{"formula": "NbIr", "sg": "P4/mmm", "measured": "Young's modulus = 268 GPa (L1_0)", "xc": "DFT-PBEsol", "N(E) within ~0.2 eV of E_F [states/eV per atom]": 0.798, "Fermi-surface average of v_F [10⁵ m/s]": 6.255, "polycrystalline shear modulus in the Voigt-Reuss-Hill approximation [GPa]": 114.2, "Young's modulus E in the Hill approximation [GPa]": 302.0, "second-order elastic constant C11 [GPa]": 469.9, "second-order elastic constant C12 [GPa]": 148.6}
{"formula": "body-centered cubic V", "measured": "shear modulus = 46.69 GPa (polycrystal, 293 K), Young's modulus = 128 GPa (bcc), C11 = 229 GPa (single crystal, 300 K), C12 = 118.7 GPa (cubic, single crystal, 300 K)", "xc": "DFT-PBEsol", "N(E) within ~0.2 eV of E_F [states/eV per atom]": 1.701, "Fermi-surface average of v_F [10⁵ m/s]": 4.104, "polycrystalline shear modulus in the Voigt-Reuss-Hill approximation [GPa]": 36.97, "Young's modulus E in the Hill approximation [GPa]": 104.4, "second-order elastic constant C11 [GPa]": 294.8, "second-order elastic constant C12 [GPa]": 149.6}
{"formula": "CsCl-type LaMg", "case": "+1% uniaxial strain along [001]", "xc": "AM05+SOC", "N(E) within ~0.2 eV of E_F [states/eV per atom]": 0.999, "Fermi-surface average of v_F [10⁵ m/s]": 3.644}
{"formula": "C54 Si₂Ti", "case": "+1.5% uniaxial strain along [010], other dimensions held", "xc": "DFT-PBE", "N(E) within ~0.2 eV of E_F [states/eV per atom]": 0.377, "strain energy E_s [meV atom⁻¹]": 2.867, "σ_uniaxial (tensile > 0) [GPa]": 4.363}
{"formula": "ReP₂ (rhenium phosphide)", "sg": "P6₃/mmc", "xc": "DFT-r2SCAN", "N(E) within ~0.2 eV of E_F [states/eV per atom]": 0.428}
{"formula": "AgAl3", "sg": "I4/mmm", "xc": "DFT-PBE", "N(E) within ~0.2 eV of E_F [states/eV per atom]": 0.339, "Fermi-surface average of v_F [10⁵ m/s]": 12.78}
{"formula": "ZrVC₂ (zirconium vanadium carbide)", "sg": "R-3m", "xc": "AM05", "N(E) within ~0.2 eV of E_F [states/eV per atom]": 0.435, "Fermi-surface average of v_F [10⁵ m/s]": 4.060, "direction-averaged ω_p [eV]": 4.482, "ω_p (basal plane) [eV]": 4.149, "Drude ħω_p (c-axis component) [eV]": 5.082, "direction-averaged ρλ [10⁻¹⁶ Ω m²]": 11.41}
{"formula": "CsCl-type AuZn", "case": "at 20 GPa", "xc": "DFT-r2SCAN", "N(E) within ~0.2 eV of E_F [states/eV per atom]": 0.213, "Fermi-surface average of v_F [10⁵ m/s]": 15.52, "direction-averaged ω_p [eV]": 10.07, "direction-averaged ρλ [10⁻¹⁶ Ω m²]": 7.771}
{"formula": "Rh-Al compound RhAl", "sg": "P6₃/mmc", "xc": "DFT (LDA)", "N(E) within ~0.2 eV of E_F [states/eV per atom]": 0.654, "Fermi-surface average of v_F [10⁵ m/s]": 5.156}
{"formula": "Ru-Cu compound RuCu", "sg": "P-6m2", "case": "on the lattice of RuIr", "xc": "DFT-r2SCAN", "N(E) within ~0.2 eV of E_F [states/eV per atom]": 1.362, "Fermi-surface average of v_F [10⁵ m/s]": 3.399}
{"formula": "Ti-Cu-Al compound TiCuAl₂", "sg": "P4/mmm", "xc": "DFT-PBE", "N(E) within ~0.2 eV of E_F [states/eV per atom]": 0.558, "Fermi-surface average of v_F [10⁵ m/s]": 3.684}
{"formula": "fluorite-type H₂La", "sg": "Fm-3m", "case": "+3% biaxial strain in the (001) plane", "measured": "H2La (Fm-3m): plasma energy = 3.88 eV (film, ellipsometry)", "xc": "DFT-PBEsol", "N(E) within ~0.2 eV of E_F [states/eV per atom]": 0.330, "Fermi-surface average of v_F [10⁵ m/s]": 4.928, "direction-averaged ω_p [eV]": 3.862, "ω_p (basal plane) [eV]": 3.747, "Drude ħω_p (c-axis component) [eV]": 4.082, "direction-averaged ρλ [10⁻¹⁶ Ω m²]": 17.05}
{"formula": "perovskite-type BLuRh₃", "xc": "DFT-r2SCAN", "N(E) within ~0.2 eV of E_F [states/eV per atom]": 0.643}
{"formula": "InP₃ (indium phosphide)", "sg": "R-3m", "xc": "DFT-r2SCAN", "N(E) within ~0.2 eV of E_F [states/eV per atom]": 0.101}
{"formula": "HfZr₂NbN₄ (hafnium zirconium niobium nitride)", "sg": "I-4m2", "xc": "DFT-PBEsol", "N(E) within ~0.2 eV of E_F [states/eV per atom]": 0.382, "polycrystalline shear modulus in the Voigt-Reuss-Hill approximation [GPa]": 162.2, "Young's modulus E in the Hill approximation [GPa]": 409.7, "second-order elastic constant C11 [GPa]": 635.9, "second-order elastic constant C12 [GPa]": 115.1, "second-order elastic constant C13 [GPa]": 113.1}
{"formula": "epsilon-Ti2N", "sg": "P42/mnm", "xc": "DFT-r2SCAN", "N(E) within ~0.2 eV of E_F [states/eV per atom]": 0.453, "direction-averaged ω_p [eV]": 3.913, "ω_p (basal plane) [eV]": 3.086, "Drude ħω_p (c-axis component) [eV]": 5.184, "direction-averaged ρλ [10⁻¹⁶ Ω m²]": 13.05, "bulk resistivity × MFP, basal plane [10⁻¹⁶ Ω m²]": 21.13}
{"formula": "MoVC (molybdenum vanadium carbide)", "sg": "P3m1", "xc": "DFT-PBE", "N(E) within ~0.2 eV of E_F [states/eV per atom]": 0.481, "Fermi-surface average of v_F [10⁵ m/s]": 4.629}
{"formula": "WGe (tungsten germanide)", "sg": "P-6m2", "xc": "DFT-PBE", "N(E) within ~0.2 eV of E_F [states/eV per atom]": 0.314, "Fermi-surface average of v_F [10⁵ m/s]": 4.740, "direction-averaged ω_p [eV]": 3.489, "ω_p (basal plane) [eV]": 2.906, "Drude ħω_p (c-axis component) [eV]": 4.431, "direction-averaged ρλ [10⁻¹⁶ Ω m²]": 21.87}
{"formula": "AlCu", "sg": "P3m1", "xc": "DFT-r2SCAN", "N(E) within ~0.2 eV of E_F [states/eV per atom]": 0.278, "direction-averaged ω_p [eV]": 6.826, "ω_p (basal plane) [eV]": 6.824, "Drude ħω_p (c-axis component) [eV]": 6.830, "direction-averaged ρλ [10⁻¹⁶ Ω m²]": 10.70, "bulk resistivity × MFP, basal plane [10⁻¹⁶ Ω m²]": 10.75}
{"formula": "rutile IrO₂", "case": "at 12 GPa", "xc": "DFT-PBEsol", "N(E) within ~0.2 eV of E_F [states/eV per atom]": 0.447, "polycrystalline shear modulus in the Voigt-Reuss-Hill approximation [GPa]": 90.97, "Young's modulus E in the Hill approximation [GPa]": 251.5, "second-order elastic constant C11 [GPa]": 373.2, "second-order elastic constant C12 [GPa]": 349.8, "second-order elastic constant C13 [GPa]": 272.7}
{"formula": "CrB-type CaSi", "xc": "WC", "N(E) within ~0.2 eV of E_F [states/eV per atom]": 0.461, "Fermi-surface average of v_F [10⁵ m/s]": 3.733}
{"formula": "NaTl-type AlLi", "case": "+1.5% uniaxial strain along [111]", "xc": "DFT-PBEsol", "N(E) within ~0.2 eV of E_F [states/eV per atom]": 0.181, "Fermi-surface average of v_F [10⁵ m/s]": 5.557, "direction-averaged ω_p [eV]": 3.013, "Drude ħω_p (c-axis component) [eV]": 3.408, "direction-averaged ρλ [10⁻¹⁶ Ω m²]": 32.39, "bulk resistivity × MFP, basal plane [10⁻¹⁶ Ω m²]": 37.73}
{"formula": "W-Ru-Al compound WRu₂Al", "sg": "Fm-3m", "xc": "DFT-PBE", "N(E) within ~0.2 eV of E_F [states/eV per atom]": 1.040, "Fermi-surface average of v_F [10⁵ m/s]": 2.434}
{"formula": "body-centered cubic K", "measured": "plasma energy = 3.9 eV", "xc": "DFT-r2SCAN", "N(E) within ~0.2 eV of E_F [states/eV per atom]": 0.703, "Fermi-surface average of v_F [10⁵ m/s]": 8.988, "direction-averaged ω_p [eV]": 4.243, "direction-averaged ρλ [10⁻¹⁶ Ω m²]": 22.92}